First-principles data

1. Cu2CoSiS4 (space group I-42m), at 10 GPa: DFT (LDA) magnetic moment 0.0 μB per atom
2. alpha-quartz SiO2 (space group P3221): rigid-ion Morse (force field) energy relative to the P41212 structure -58.11 meV/atom
3. InSbSe2Te (space group R3m): PBE+D3(BJ) shear modulus (Hill average) 17.98 GPa, Young's modulus (Hill average) 46.67 GPa, elastic constant C11 80.17 GPa, elastic constant C12 31.61 GPa, elastic constant C13 24.56 GPa, elastic constant C33 43.56 GPa
4. CuAuClI (space group Pmm2): LDA+U volume 24 Å³ per atom
5. Sr2TiMnO6 (space group P4/mmm), at a pressure of 12 GPa: PBE+U (remark: not the ground state) magnetic moment 0.3 μB per atom
6. BaTiO3 (space group Amm2), -2.4% biaxial strain in the (100) plane: DFT-PBE (remark: without LO-TO splitting) highest zone-center phonon 522 cm⁻¹; vs experiment: unstrained BaTiO3 (Amm2): highest zone-centre phonon 532 cm⁻¹ (Raman scattering)
7. Fe6CoPt (space group P4/mmm), (001) biaxial strain, ε_∥ = +1%, ε_⊥ = 0: DFT-PBE magnetic moment 2.3 μB per atom
8. MnZnCl4 (space group Cmmm): DFT-PBE volume 23 Å³ per atom
9. Fe6Co6PtNi (space group P4mm), biaxially strained by -0.5% in the (100) plane: DFT-PBE magnetic moment 2.0 μB per atom
10. ScCu4In3O8 (space group C2/m): DFT-PBE (remark: doubtful) hole mass (harmonic mean over directions) 3.736 m_e
11. Sn2GeSe3 (space group P-3m1), biaxially strained by +1.5% in the (10-10) plane: PET-OMAD-S (machine-learned potential) volume 25 Å³ per atom
12. K2TaSbO6 (space group Fm-3m), at a pressure of 9 GPa: DFT-PBE density 6.386 g/cm³, mean distance to the nearest neighbour 2.141 Å, mean distance from the K site to its 3 nearest neighbours 2.799 Å
13. AlP3N4 (space group P-6m2): PBE+D3 density of states within about 0.2 eV of the Fermi level 0.257 states/eV per atom
14. Ag2Se (space group Pn-3m): CHGNet 0.3.0 (machine-learned potential) volume 32 Å³ per atom; vs experiment: Ag2Se (P212121): volume 19.86 Å³/atom (290 K, diffraction)
15. VNb2CN2 (space group P-6m2): MACE-MPA-0 (machine-learned potential) (remark: without LO-TO splitting) highest zone-center phonon 549 cm⁻¹
16. Hf3Ge (space group Pm-3n), keeping the Nb3Ge lattice: DFT (LDA) density of states within about 0.2 eV of the Fermi level 1.049 states/eV per atom